DFT results

AsPO5 (space group P212121, orthorhombic) by HSE06, on the structure from r²SCAN+rVV10 => optical dielectric constant ε_∞ calculated with HSE06 2.97
Fe3CrV4O16 (space group P2/m) by HSE06, on the structure from r²SCAN+U => optical dielectric constant ε_∞ calculated with HSE06 4.71
GaGd3O6 (space group Cmc21, orthorhombic) by HSE06, on the structure from r²SCAN => optical dielectric constant ε_∞ calculated with HSE06 3.81
WLiNa3O5 (space group P-1, triclinic) by HSE06, on the structure from r²SCAN => optical dielectric constant ε_∞ calculated with HSE06 3.09
orthorhombic CaTiO3 (space group Pnma) by HSE06, on the structure from r²SCANh => optical dielectric constant ε_∞ calculated with HSE06 5.04; vs measured: electronic permittivity 6 (from n squared)
RuNiLaSrO6 (space group Pc, monoclinic) by HSE06, on the structure from r²SCAN+U => optical dielectric constant ε_∞ calculated with HSE06 5.62
pseudocubic Si3P4 (space group P-43m, cubic) by HSE06, on the structure from r²SCAN => optical dielectric constant ε_∞ calculated with HSE06 10.73
AlSb (aluminum antimonide) (space group F-43m, cubic) by HSE06, on the structure from r²SCAN+rVV10 => optical dielectric constant ε_∞ calculated with HSE06 9.95; vs measured: electronic permittivity 10.2 (cubic)
Zr2SrO5 (space group Cmcm, orthorhombic) by HSE06, on the structure from r²SCAN => optical dielectric constant ε_∞ calculated with HSE06 3.72
Nb2LiO5 (space group Cmcm, orthorhombic) by HSE06, on the structure from r²SCANh => optical dielectric constant ε_∞ calculated with HSE06 13.57
BaTi6O13 (space group P-1) by HSE06, on the structure from r²SCANh => optical dielectric constant ε_∞ calculated with HSE06 5.06
ScBiSe3 (space group P21/m, monoclinic) by HSE06, on the structure from r²SCAN+rVV10 => optical dielectric constant ε_∞ calculated with HSE06 9.61
Rb2Sb4S7 (space group P-1, triclinic) by HSE06, on the structure from r²SCAN+rVV10 => optical dielectric constant ε_∞ calculated with HSE06 5.66
GaBiO3 (space group Pcca, orthorhombic) by HSE06, on the structure from r²SCAN+rVV10 => optical dielectric constant ε_∞ calculated with HSE06 4.56
Si3As4 (space group P-43m, cubic) by HSE06, on the structure from r²SCANh => optical dielectric constant ε_∞ calculated with HSE06 12.60
TaKS5 (space group P21/c, monoclinic) by HSE06, on the structure from r²SCANh => optical dielectric constant ε_∞ calculated with HSE06 5.05
B-type gadolinium oxide by HSE06, on the structure from r²SCAN => optical dielectric constant ε_∞ calculated with HSE06 4.05; vs measured: Gd2O3 (Ia-3): electronic permittivity 4.41 (square of refractive index)
SnAl2O4 (space group Ama2, orthorhombic) by HSE06, on the structure from r²SCAN => optical dielectric constant ε_∞ calculated with HSE06 3.37
orthorhombic barium orthosilicate (space group Pnma, orthorhombic) by HSE06, on the structure from r²SCAN+rVV10 => optical dielectric constant ε_∞ calculated with HSE06 3.26
Cu2SiS3 (space group Cmc21) by HSE06, on the structure from r²SCAN => optical dielectric constant ε_∞ calculated with HSE06 6.65
PbS (space group Pnma) by HSE06, on the structure from r²SCAN+rVV10 => optical dielectric constant ε_∞ calculated with HSE06 11.02; vs measured: PbS (Fm-3m): electronic permittivity 17.2
montroydite (mercuric oxide) (space group Pnma, orthorhombic) by HSE06, on the structure from r²SCANh => optical dielectric constant ε_∞ calculated with HSE06 4.84
perovskite gadolinium scandate by HSE06, on the structure from r²SCAN => optical dielectric constant ε_∞ calculated with HSE06 4.21
AlTa2O6 (space group P21/c) by HSE06, on the structure from r²SCANh => optical dielectric constant ε_∞ calculated with HSE06 4.98